Calculated properties

Ru3Ni2Cu [No. 99]; PBEsol+DMFT; largest long-lived d-shell local moment in the paramagnetic state: 0.265 μB; largest instantaneous d-electron local moment: 1.591 μB; quasiparticle mass renormalization: 1.430
Li2AgF3 [No. 164], under 6 GPa pressure; DFT (PBEsol); conduction-band effective mass: 1.09 mₑ
Sr2Ca2Ga3GeN4 [No. 6]; HISS; volume: 17.1 Å^3/atom
Sn5S2SeTe2 [I4mm]; HSE06 hybrid DFT; computed smallest valence-to-conduction band gap at the same k-point: 0.546 eV; median optical transition energy E_med: 1.629 eV
Al4NP2As [No. 25]; GFN1-xTB (tight binding); lowest q = 0 optical phonon frequency ν_opt (minus sign if imaginary): 67.62 1/cm
Cs2LiCrF6 [No. 164]; DFT (PBEsol) (remark: doubtful); maximum spin magnetic moment on a single atom: 2.780 μB
Sc3Ga2Al3P8 [No. 35]; DFT (PBEsol); computed E_gap: 0.77 eV
HfNb2WC4 [No. 160]; PET-OMAD-S (machine-learned potential); C44: 186.4 GPa; Poisson's ratio from the Hill-averaged bulk and shear moduli: 0.275; vL (polycrystal): 6.541 km s⁻¹; isotropic aggregate VS: 3.646 km s⁻¹; ΘD (elastic): 542.3 K
L11 PtCu [No. 166], +1.6% equibiaxial strain in (10-10), other strain components zero; OFR2; density of states N(E) averaged over approximately EF ± 0.2 eV: 0.440 states/eV per atom; Fermi velocity averaged over the Fermi surface: 7.239 10⁵ m/s; strain-induced change in total energy: 9.554 meV per atom; average in-plane stress (σxx + σyy)/2 (tensile > 0): 7.314 GPa
KDyO2 [No. 166]; DFT (PBEsol); volume: 15.8 Å^3/atom
C7H7BrN2S [P-1], at 3 GPa; HSE06+D3; volume: 10.2 Å^3/atom [expt.: C7H7BrN2S (P-1) at ambient pressure: volume 11.90 Å³/atom (100 K, diffraction)]
Ta4Al23 [No. 194]; DFT (PBEsol); volume: 17.1 Å^3/atom